Simulation summary

r²SCAN+D4 gives monoclinic As2Ca3MgN2Zn2 (Pm) (remark: doubtful: it includes the strain energy of another functional's geometry) a formation energy per atom of -0.92 eV/atom. AM05 predicts that tetragonal In3Mg4Sn (P4/mmm) has a formation energy per atom of -0.13 eV/atom. WC predicts that rhombohedral CoF6Fe (R-3) (remark: doubtful: it includes the strain energy of another functional's geometry) has a formation energy per atom of -2.02 eV/atom. HSE06 hybrid DFT gives tetragonal BaMnO4Pb (I4mm) a formation energy per atom of -1.80 eV/atom. N12 gives monoclinic ordered Ba0.5Sr0.25Ca0.25Te (P2/m) a formation energy per atom of -1.55 eV/atom. Experiment gives Ag3Sn (Pmmn) a formation enthalpy of -18.8 kJ/mol, or -0.0486 eV per atom (extrapolated from measurements at 327 to 427 K, at 298 K, by electromotive force measurements). MACE-MPA-0 (machine-learned potential) gives hexagonal Ag3Sn (P63/mmc) a formation energy per atom of -0.02 eV/atom. DFT (PBEsol) gives orthorhombic Co5MnTl6 (Cmmm) a formation energy per atom of 0.57 eV/atom. r²SCAN+SOC gives rhombohedral ordered HfGa0.5Al1.5 (R-3m) a formation energy per atom of -0.51 eV/atom. r²SCAN+rVV10 predicts that tetragonal Al5Co2Ta (I4/mmm) has a formation energy per atom of -0.43 eV/atom. SevenNet-0 (machine-learned potential) predicts that wurtzite-stannite Ag2HgSe4Sn has a formation energy per atom of -0.26 eV/atom. TM gives tetragonal Al6CrTi (P4/mmm) a formation energy per atom of -0.28 eV/atom. DFT-LDA predicts that orthorhombic ordered AlP0.625Sb0.375 (Amm2) (remark: doubtful: it includes the strain energy of another functional's geometry) has a formation energy per atom of -0.37 eV/atom. r2SCAN meta-GGA gives cubic AgO6ScSr2 (Fm-3m) a formation energy per atom of -2.21 eV/atom. DFT (PBEsol) predicts that monoclinic InLiNaS4Sb (P2/m) has a formation energy per atom of -0.81 eV/atom. PET-MAD-S 1.6 (machine-learned potential) gives tetragonal GeTi8 (I4/mmm) a formation energy per atom of -0.17 eV/atom. As measured, BrI (Cmc21) has a formation enthalpy of -10.5 kJ/mol (298 K). rev-vdW-DF2 gives BrI (Cmcm) (started as Cmc21) a formation energy per atom of -0.39 eV/atom.